DFT (PBEsol) predicts that HfPbO4 (space group Pmmm) (on the lattice of HfSnO4) has a calculated band-gap energy of 0.96 eV.
DFT (PBEsol) predicts that tetragonal LuAs2O4Cl (space group P4/mmm) has a calculated Eg^dir of 1.348 eV.
hybrid DFT (HSE06) gives La4Pt4SbAs3 (space group Imm2) a cell volume per atom of 23.1 A^3/atom.
DFT (PBEsol) predicts that orthorhombic InB2As2Sb (space group Imm2) has a density of states within about 0.2 eV of the Fermi energy of 0.261 states/eV per atom, a G_Hill of 43.58 GPa, a Young's modulus E in the Hill approximation of 112.6 GPa, a Hill-averaged Poisson ratio of 0.292, a speed of sound (longitudinal, polycrystalline) of 4.928 km s⁻¹ and a polycrystalline shear wave velocity of 2.671 km s⁻¹.
DFT (PBEsol) predicts that monoclinic TaWRu4Ir2 (space group C2/m) has a bulk modulus B0 of 341 GPa.
DFT (r2SCAN) predicts that rhombohedral AuIn2Cu2Sb (space group R-3m) has a cell volume per atom of 20.1 A^3/atom.
RS-DDH gives rhombohedral In5Ga2P5As2 (space group R3m) a calculated Eg^dir of 0.714 eV.
DFT (PBEsol) gives orthorhombic Zr2AuAg (space group Pmmm) (same cell size and shape as Zr2AuZn) an average nearest-neighbor distance ⟨dNN⟩ of 2.928 Å and a ⟨dNN⟩ (Ag site, 12-fold coordination) of 2.972 Å.
PET-OMAD-S (machine-learned potential) gives tetragonal HfCuGa2 (space group P4/mmm) a ΔEf of -0.40 eV atom⁻¹.
DFT (r2SCAN) gives orthorhombic AgInSb (space group Ima2) (remark: doubtful: the k-mesh, or the interpolation on it, may be too coarse) a density of states within about 0.4 eV of the Fermi energy of 0.385 states/eV per atom.
MS-B86bl predicts that rhombohedral Li2TlAsI6 (space group R-3) has a harmonic average of the effective mass of holes over crystal directions of 0.683 m_e.
hybrid DFT (HSE06) predicts that cubic RuNiCuGa (space group F-43m) (remark: without LO-TO splitting) has a highest phonon wavenumber at q = 0 (without LO–TO splitting) of 244 cm-1.
r²SCAN+rVV10 gives monoclinic HfSSe (space group P21/m) a lowest ω_opt(Γ) (< 0 if imaginary) of 59.19 cm-1.
PET-OMat-S (machine-learned potential) gives Rb2LiIrBr6 (space group P-3m1) (+2.4% biaxial strain in the (11-20) plane) a strain energy per atom of 2.051 meV/atom and an average in-plane normal stress (+ tensile, − compressive) of 0.377 GPa.
rVV10 gives Bi4S4ICl3 (space group P3m1) a ΔEf of -0.76 eV atom⁻¹.
PET-OMAD-S (machine-learned potential) gives MnP-type VS (strained +1.5% in shear between [001] and [100]) a strain energy per atom of 1.390 meV/atom and a shear stress of 2.290 GPa.
hybrid DFT (HSE06) predicts that tetragonal WPtNi2 (space group I-4m2) has a calculated band-gap energy of 0.00 eV.
hybrid DFT (HSE06) predicts that orthorhombic W3VCN (space group Imm2) ((010) in-plane biaxial strain of +3%) has a cell volume per atom of 12.2 A^3/atom.
r²SCAN+rVV10 predicts that orthorhombic SnSO (space group P21212) has a volumetric mass density of 4.927 g/cc, an average nearest-neighbor distance ⟨dNN⟩ of 2.062 Å, a lattice parameter along the a axis of 4.723 Å, a b lattice parameter of 5.677 Å, a lattice constant c of 8.385 Å and an average distance from the Sn site to its first coordination shell of 2.122 Å. Experiment gives SnSO (phase not stated) a density of 5.31 g/cm³ (experimental, not X-ray).
PET-OMAD-S (machine-learned potential) gives trigonal PbGe8Si3 (space group P3m1) a G_Hill of 35.96 GPa, a Young's modulus E in the Hill approximation of 90.57 GPa, an elastic stiffness coefficient c11 of 112.8 GPa, an elastic stiffness coefficient c12 of 40.30 GPa, an elastic stiffness coefficient c13 of 29.94 GPa and an elastic stiffness coefficient c33 of 138.9 GPa.
LC-ωPBE gives monoclinic InGaAl4P2As4 (space group Cm) a calculated Eg^dir of 6.937 eV.
vdW-DF3-opt2 predicts that orthorhombic B2PN (space group Amm2) has a maximum zone-centre vibrational frequency of the computational cell of 1240 cm-1.
sX-LDA gives rhombohedral ordered Mg0.75Zn0.25O (space group R-3m) a calculated Eg^dir of 5.193 eV.
DFT (r2SCAN) predicts that hexagonal Ga5Si (space group P-62m) has a cell volume per atom of 17.4 A^3/atom.
MACE-MPA-0 (machine-learned potential) predicts that trigonal Ta4Nb5 (space group P-3m1) has an elastic stiffness coefficient c44 of 33.29 GPa, a Hill-averaged Poisson ratio of 0.451, a speed of sound (longitudinal, polycrystalline) of 4.056 km s⁻¹, a polycrystalline shear wave velocity of 1.211 km s⁻¹ and a θD^el of 156.0 K.
DFT (PBEsol) gives tetragonal Na2LiTaS4 (space group P-42m) (+2% strain applied along the [100] axis) a lowest ω_opt(Γ) (< 0 if imaginary) of 44.80 cm-1.
PET-MAD-S 1.6 (machine-learned potential) gives orthorhombic Pt3Pd3Ag3In2Ga (space group Cmm2) a ΔEf of -0.36 eV atom⁻¹.
PET-OMAD-S (machine-learned potential) predicts that KLuRuH6 (space group F-43m) has a cell volume per atom of 10.1 A^3/atom.
HSE06+D3 predicts that monoclinic InSe (space group C2/m) (uniaxial ε_[001] = -4.5%, ε⊥ = 0) has a calculated band-gap energy of 1.77 eV. Measurements on unstrained InSe (R3m) find a band gap of 1.22 eV (modulated reflectance at room temperature).
LAK predicts that monoclinic Sn2PbSi5 (space group Cm) has a cell volume per atom of 26.7 A^3/atom.
DFT (PBEsol) predicts that tetragonal Ti4PtZn (space group P4/mmm) has a calculated band-gap energy of 0.00 eV.
DFT (PBEsol) predicts that monoclinic Ca3La3Rh3Pd2Pt (space group C2) (remark: doubtful: it relaxed to a cell whose proportions differ from the given one's by over 8%) has a calculated band-gap energy of 0.00 eV.